First-principles data

Crystal & Space group & System & measured & Theory & Result \\
\hline
AgCuAl₂ & P-6m2, No. 187 & -1% isotropic strain within the (0001) plane & - & DFT-PBEsol & a-axis lattice constant 2.821 Å; c lattice constant 8.438 Å; calculated density 6.435 g/cm^3; average nearest-neighbour interatomic distance 2.609 Å; minimum distance from Ag to its nearest neighbors 2.781 Å; maximum distance from Ag to its first-shell neighbors 2.821 Å \\
GdEr₃S₅Se & P2₁/m, No. 11 & - & - & PBE+U & a-axis lattice constant 11.09 Å; b-axis lattice constant 3.970 Å; c lattice constant 11.30 Å; angle between the a and c axes of the conventional cell 108.7 ° \\
Ga₄N₃As & Amm2, No. 38 & under an applied pressure of 1.5 GPa & - & DFT-r2SCAN & a-axis lattice constant 3.361 Å; b-axis lattice constant 6.830 Å; c lattice constant 9.605 Å; calculated density 5.962 g/cm^3; average nearest-neighbour interatomic distance 2.020 Å; mean bond length between the N site and its 4 nearest neighbours 2.021 Å \\
MgInAlO₄ & R3m, No. 160 & under uniaxial strain of +1% in the [1-100] direction & - & DFT-PBEsol & a-axis lattice constant 3.306 Å; c lattice constant 25.10 Å; calculated density 4.860 g/cm^3; average nearest-neighbour interatomic distance 1.943 Å; minimum distance from O to its nearest neighbors 1.855 Å; maximum distance from O to its first-shell neighbors 2.188 Å \\
HfGeTi₂O₈ & P422, No. 89 & under an applied pressure of 5 GPa & - & DFT-PBE & a-axis lattice constant 4.953 Å; c lattice constant 4.840 Å; calculated density 6.640 g/cm^3; average nearest-neighbour interatomic distance 1.924 Å; minimum distance from Hf to its nearest neighbors 2.165 Å; maximum distance from Hf to its first-shell neighbors 2.165 Å \\
Co8SiGe3 & Imm2 & at 4 GPa & - & DFT-PBEsol & a-axis lattice constant 3.905 Å; b-axis lattice constant 9.749 Å; c lattice constant 6.760 Å; calculated density 9.257 g/cm^3; average nearest-neighbour interatomic distance 2.303 Å; minimum distance from Ge to its nearest neighbors 2.254 Å \\
TaTe4 & P4/mcc & - & a = 6.51, c = 6.81 Å (powder X-ray diffraction) & DFT-r2SCAN & a-axis lattice constant 6.615 Å; c lattice constant 6.922 Å; calculated density 7.582 g/cm^3; average nearest-neighbour interatomic distance 2.892 Å \\
wurtzite indium(III) nitride & P6₃mc, No. 186 & under uniaxial strain of -0.5% in the [0001] direction & unstrained InN (P63mc): density 6.88 g/cm³; unstrained InN (wurtzite, P63mc): a = 3.545, c = 5.703 Å (298 K) & DFT-PBEsol & a-axis lattice constant 3.537 Å; c lattice constant 5.678 Å; calculated density 6.956 g/cm^3; average nearest-neighbour interatomic distance 2.152 Å; minimum distance from N to its nearest neighbors 2.152 Å; maximum distance from N to its first-shell neighbors 2.159 Å \\
Zr₂NbV₂Re & C2/m, No. 12 & - & - & DFT-PBEsol & a-axis lattice constant 8.963 Å; b-axis lattice constant 5.272 Å; c lattice constant 5.254 Å; calculated density 9.109 g/cm^3; average nearest-neighbour interatomic distance 2.751 Å; angle between the a and c axes of the conventional cell 124.2 ° \\
ordered Mg₀.₂Cd₀.₆Zn₀.₂Te & Cm, No. 8 & - & - & DFT-PBEsol & a-axis lattice constant 14.99 Å; b-axis lattice constant 4.521 Å; c lattice constant 11.09 Å; calculated density 5.397 g/cm^3; average nearest-neighbour interatomic distance 2.733 Å; angle between the a and c axes of the conventional cell 119.4 ° \\
HfGeS₄ & Cmmm, No. 65 & under an applied pressure of 1 GPa & - & DFT-PBE & a-axis lattice constant 8.290 Å; b-axis lattice constant 8.500 Å; c lattice constant 3.603 Å; calculated density 4.962 g/cm^3; average nearest-neighbour interatomic distance 2.436 Å; mean bond length between the Ge site and its 6 nearest neighbours 2.438 Å \\
TaReMo₂P₄ & Pmm2, No. 25 & -2% isotropic strain within the (001) plane & - & DFT-PBE & a-axis lattice constant 3.134 Å; b-axis lattice constant 3.189 Å; c lattice constant 11.58 Å; calculated density 9.798 g/cm^3; average nearest-neighbour interatomic distance 2.444 Å; minimum distance from P to its nearest neighbors 2.434 Å \\
TiTa & Cmmm, No. 65 & under uniaxial strain of -2.4% in the [100] direction & - & DFT-PBE & a-axis lattice constant 3.198 Å; b-axis lattice constant 4.694 Å; c lattice constant 4.693 Å; calculated density 10.79 g/cm^3; average nearest-neighbour interatomic distance 2.840 Å; minimum distance from Ta to its nearest neighbors 2.840 Å \\
ordered In₀.₅Ga₀.₁₂₅Sc₀.₃₇₅N & P3m1, No. 156 & - & - & DFT-r2SCAN & a-axis lattice constant 3.502 Å; c lattice constant 22.10 Å; calculated density 5.489 g/cm^3; average nearest-neighbour interatomic distance 2.093 Å \\
Cu2PI & P-6m2 & at 1.5 GPa & - & PBE+D3(BJ) & a-axis lattice constant 4.036 Å; c lattice constant 18.21 Å; calculated density 5.526 g/cm^3; average nearest-neighbour interatomic distance 2.380 Å; minimum distance from Cu to its nearest neighbors 2.274 Å; maximum distance from Cu to its first-shell neighbors 2.661 Å \\
rock-salt ZrN & Fm-3m & - & a = 4.577 Å (fcc), density 7.349 g/cm³ (NaCl type, X-ray density) & DFT-PBE & a-axis lattice constant 4.594 Å; calculated density 7.207 g/cm^3; average nearest-neighbour interatomic distance 2.297 Å \\
ordered In₀.₁₂₅Ga₀.₃₇₅Al₀.₅N & Cm, No. 8 & under uniaxial strain of +0.5% in the [001] direction & - & DFT-r2SCAN & a-axis lattice constant 21.37 Å; b-axis lattice constant 3.179 Å; c lattice constant 5.569 Å; calculated density 4.947 g/cm^3; average nearest-neighbour interatomic distance 1.914 Å; minimum distance from N to its nearest neighbors 1.830 Å \\
ordered Hf₀.₂Zr₀.₈O₂ & I4/m, No. 87 & +1.5% isotropic strain within the (001) plane & - & DFT-PBEsol & a-axis lattice constant 8.117 Å; c lattice constant 5.030 Å; calculated density 7.049 g/cm^3; average nearest-neighbour interatomic distance 2.201 Å; minimum distance from O to its nearest neighbors 2.196 Å; maximum distance from O to its first-shell neighbors 2.214 Å \\
ErNbO4 & I-4m2 & -1% biaxial strain in the (001) plane & - & DFT-PBEsol & a-axis lattice constant 3.953 Å; c lattice constant 10.96 Å; calculated density 6.290 g/cm^3; average nearest-neighbour interatomic distance 2.001 Å; minimum distance from Nb to its nearest neighbors 1.963 Å; maximum distance from Nb to its first-shell neighbors 1.999 Å \\
TaMoSe₄ & P2/m, No. 10 & under an applied pressure of 0.5 GPa & - & rev-vdW-DF2 & a-axis lattice constant 5.854 Å; b-axis lattice constant 3.390 Å; c lattice constant 6.286 Å; calculated density 7.892 g/cm^3; average nearest-neighbour interatomic distance 2.571 Å; minimum distance from Se to its nearest neighbors 2.562 Å \\
ordered AlP₀.₆As₀.₄ & I-4m2, No. 119 & - & - & DFT-PBEsol & a-axis lattice constant 3.930 Å; c lattice constant 27.73 Å; calculated density 2.929 g/cm^3; average nearest-neighbour interatomic distance 2.394 Å \\
Sn₅Zn₃O₈ & P4mm, No. 99 & - & - & rev-vdW-DF2 & a-axis lattice constant 3.898 Å; c lattice constant 18.19 Å; calculated density 5.511 g/cm^3; average nearest-neighbour interatomic distance 2.148 Å \\
SnPtSe₄ & P-3m1, No. 164 & -0.5% isotropic strain within the (0001) plane & - & rVV10 & a-axis lattice constant 3.864 Å; c lattice constant 11.22 Å; calculated density 7.207 g/cm^3; average nearest-neighbour interatomic distance 2.674 Å; minimum distance from Pt to its nearest neighbors 2.580 Å; maximum distance from Pt to its first-shell neighbors 2.580 Å \\
NaCl-type barium sulphide & - & under an applied pressure of 1 GPa & BaS (halite type, Fm-3m) at ambient pressure: density 4.38 g/cm³; BaS (rock salt, Fm-3m) at ambient pressure: a = 6.39 Å & DFT-r2SCAN & a-axis lattice constant 6.376 Å; calculated density 4.340 g/cm^3; average nearest-neighbour interatomic distance 3.188 Å; minimum distance from S to its nearest neighbors 3.188 Å; maximum distance from S to its first-shell neighbors 3.188 Å; relative volume variation -2.093 % \\
molybdenum sulfide selenide & P-3m1, No. 164 & +1.6% isotropic strain within the (0001) plane & - & r2SCAN+D3(BJ) & a-axis lattice constant 3.285 Å; c lattice constant 25.18 Å; calculated density 5.843 g/cm^3; average nearest-neighbour interatomic distance 2.476 Å; minimum distance from S to its nearest neighbors 2.429 Å; maximum distance from S to its first-shell neighbors 2.430 Å \\
MnCoPd3Fe3 & Pmm2 & - & - & DFT-PBE & a-axis lattice constant 3.717 Å; b-axis lattice constant 3.794 Å; c lattice constant 7.702 Å; calculated density 9.185 g/cm^3; average nearest-neighbour interatomic distance 2.611 Å \\
LiOsO3 & R-3c & - & a = 5.064, c = 13.211 Å (300 K, neutron powder diffraction) & DFT-PBEsol & a-axis lattice constant 5.096 Å; c lattice constant 13.01 Å; calculated density 8.348 g/cm^3; average nearest-neighbour interatomic distance 1.910 Å; minimum distance from Li to its nearest neighbors 1.903 Å; maximum distance from Li to its first-shell neighbors 1.903 Å \\
BaCrSb₂ & I4/mmm, No. 139 & under uniaxial strain of -1.6% in the [001] direction & - & DFT-PBEsol & a-axis lattice constant 4.348 Å; c lattice constant 24.24 Å; calculated density 6.273 g/cm^3; average nearest-neighbour interatomic distance 2.987 Å; minimum distance from Sb to its nearest neighbors 2.692 Å; maximum distance from Sb to its first-shell neighbors 3.075 Å \\
ordered Ga₀.₂Al₀.₈As & Imm2, No. 44 & - & - & DFT (LDA) & a-axis lattice constant 3.991 Å; b-axis lattice constant 19.94 Å; c lattice constant 5.633 Å; calculated density 4.091 g/cm^3; average nearest-neighbour interatomic distance 2.440 Å \\
Rb₂AgInCl₆ double perovskite & Fm-3m, No. 225 & - & - & DFT-r2SCAN & a-axis lattice constant 10.41 Å; calculated density 3.574 g/cm^3; average nearest-neighbour interatomic distance 2.771 Å; minimum distance from Rb to its nearest neighbors 3.680 Å; maximum distance from Rb to its first-shell neighbors 3.680 Å \\
Ag₂InSn & P3m1, No. 156 & - & - & DFT-PBEsol & a-axis lattice constant 3.143 Å; c lattice constant 19.64 Å; calculated density 8.882 g/cm^3; average nearest-neighbour interatomic distance 2.942 Å; minimum distance from Sn to its nearest neighbors 2.980 Å; maximum distance from Sn to its first-shell neighbors 3.489 Å \\
GeSi₆C₇ & R3m, No. 160 & under an applied pressure of 6 GPa & - & rev-vdW-DF2 & a-axis lattice constant 2.800 Å; c lattice constant 65.65 Å; calculated density 3.636 g/cm^3; average nearest-neighbour interatomic distance 1.770 Å; minimum distance from Si to its nearest neighbors 1.776 Å; maximum distance from Si to its first-shell neighbors 2.358 Å \\